Calculated properties

cinnabar-type HgSe / rev-vdW-DF2 / mean atomic volume 26.5 A^3/atom [measured: HgSe (F-43m): volume 28.15 Å³/atom (diffraction)]
Fe$_2$Co$_3$ [R$\bar{3}$m] / r2SCAN / magnetic moment per atom 2.26 μB per atom
AgBi$_2$S$_3$Cl [P2$_1$/m], under biaxial strain of -2% in the (001) plane / rSCAN / calculated electronic band gap 0.98 eV
CdOsBr6 [R-3] / SevenNet-0 (machine-learned potential) (remark: without LO-TO splitting) / highest optical phonon frequency at Γ 196 cm⁻¹
WNi4Al [F-43m], on the lattice of WMn4Al / PBEsol / elastic constant C$_{44}$ 112.5 GPa / polycrystalline Poisson's ratio ν (Hill average) 0.322 / polycrystalline longitudinal elastic wave velocity v$_l$ 5.841 km/s / transverse elastic wave velocity in the polycrystal 2.995 km/s / Debye temperature from elastic constants 438.2 K
Ge8SiC7 [P3m1], at 2 GPa / LDA / near-Fermi-level density of states (DOS, window half-width ≈ 0.4 eV) 0.244 states/eV per atom
ordered GaSe$_{0.5}$S$_{0.5}$ [R3m], under biaxial strain of +1% in the (0001) plane / rev-vdW-DF2 / harmonic mean of the directional hole effective masses 0.273 m_0 / strain energy 1.494 meV atom⁻¹ / mean biaxial stress (tension positive) 1.121 GPa
ordered Sn$_{0.75}$Ge$_{0.25}$Te [P2/c] / SCAN+rVV10 (remark: doubtful: the gap is so narrow that the bands may be crossed or inverted) / calculated direct band gap 0.041 eV
TaFe2 [Fd-3m] / HSE06 / mean atomic volume 14.3 A^3/atom
ordered PtS$_{0.2}$Se$_{1.6}$Te$_{0.2}$ [P3m1], under biaxial strain of +2% in the (0001) plane / MN12-SX / calculated electronic band gap 0.00 eV
TiNb3Co7Ni [R3m] / PET-OMat-S (machine-learned potential) / mean atomic volume 12.6 A^3/atom
As$_2$O$_3$ [P$\bar{4}$2$_1$c] / r2SCAN / Debye temperature from elastic constants 215.1 K [measured: As2O3 (phase not stated): Debye temperature 140 K (calorimetric, Debye fit near T = 0.3 theta)]
palmierite-type Ba$_3$Nb$_2$O$_8$ / PBEsol / harmonic mean of the directional hole effective masses 1.551 m_0
Cd4SSeTe2 [C2/m] / r2SCAN / mass per unit volume 6.791 g/cm³ / mean nearest-neighbour distance 2.850 Å / a-axis lattice constant 13.79 Å / b 4.115 Å / c-axis lattice parameter 7.140 Å / β (conventional cell) 99.97 degrees
ordered Cd$_{0.75}$Hg$_{0.25}$S [Amm2], under biaxial strain of -1.5% in the (010) plane / Stillinger-Weber (force field) / mean atomic volume 26.7 A^3/atom
AuS$_2$I [C222$_1$] / rev-vdW-DF2 (remark: without LO-TO splitting) / highest optical phonon frequency at Γ 585 cm⁻¹
BaCaCdSb2 [Cmc21], +3% uniaxial strain along [100] / HSE06 / calculated direct band gap 0.800 eV / strain energy 5.853 meV atom⁻¹ / longitudinal stress in uniaxial tension (+) or compression (−) 1.905 GPa
NaSbSe$_2$ [R$\bar{3}$m] / LDA (VWN) / calculated electronic band gap 0.56 eV [measured: NaSbSe2 (Fm-3m): band gap 1.3 eV (298 K, approximate)]
alpha-UH2O4, +3% equibiaxial strain in (100) / r²SCAN+D3(BJ) / mean atomic volume 11.1 A^3/atom [measured: unstrained UH2O4 (Pbca): volume 12.59 Å³/atom (diffraction)]
ordered Nb$_{0.5}$Ta$_{0.5}$CuAl$_2$ [C2] / HSE06 / near-Fermi-level density of states (DOS, window half-width ≈ 0.4 eV) 0.508 states/eV per atom
ordered Mg$_{0.25}$Hg$_{0.5}$Zn$_{0.25}$Te [P$\bar{4}$m2], [001] axis strained uniaxially by -0.5% / r2SCAN / mean atomic volume 33.2 A^3/atom
YScAu$_2$Cd$_2$ [P4/mmm], under biaxial strain of -1.5% in the (110) plane / AM05 / near-Fermi-level density of states (DOS, window half-width ≈ 0.2 eV) 0.474 states/eV per atom
ordered Cd$_{0.5}$Hg$_{0.5}$O [I$\bar{4}$2d] / LDA / calculated electronic band gap 0.00 eV
C$_7$H$_{10}$O$_5$ [P1], 3 GPa / HSE06+BSE / binding energy of the lowest zero-momentum exciton 3.357 eV / energy of the lowest optically active exciton 5.018 eV / n(589 nm) with excitonic effects 1.736
ordered Bi$_2$Se$_{1.5}$Te$_{1.5}$ [R3m] / HSE06+D3 / a-axis lattice constant 4.246 Å / c-axis lattice parameter 60.71 Å / mass per unit volume 7.649 g/cm³ / mean nearest-neighbour distance 2.998 Å / minimum first-shell distance around Bi 2.865 Å / maximum first-shell Bi–neighbour separation r$_{max}$ 3.090 Å
Hf$_9$Ta$_2$NbO$_3$ [P$\bar{3}$m1], [0001] axis strained uniaxially by -1.5% / PET-OMat-S (machine-learned potential) / mean atomic volume 17.4 A^3/atom
CoNi$_3$SiGe [P$\bar{6}$m2] / PBEsol / reflectance at 589 nm 49.65 % / refractive index n (λ = 589 nm) 2.400 / extinction coefficient k at 589 nm 2.740 / refractive index n (λ = 193 nm) 2.149 / extinction coefficient k at 193 nm 2.430
CdHg4Se5 [I-4], -1.5% biaxial strain in the (001) plane / Stillinger-Weber (force field) / mean atomic volume 27.7 A^3/atom
Hf2ZrO [Cc] / optB86b-vdW / near-Fermi-level density of states (DOS, window half-width ≈ 0.2 eV) 0.358 states/eV per atom
VRh [P4/mmm] / HSE06 / near-Fermi-level density of states (DOS, window half-width ≈ 0.2 eV) 0.643 states/eV per atom / average v$_F$ 7.526 10⁵ m/s
ordered Sr$_{0.5}$Ca$_{0.5}$SnO$_3$ [Pmn2$_1$] / r2SCAN / effective mass of electrons 0.39 m_0
Mn$_3$Fe$_4$Co [P2/m] / MACE-MPA-0 (machine-learned potential) / mean atomic volume 11.4 A^3/atom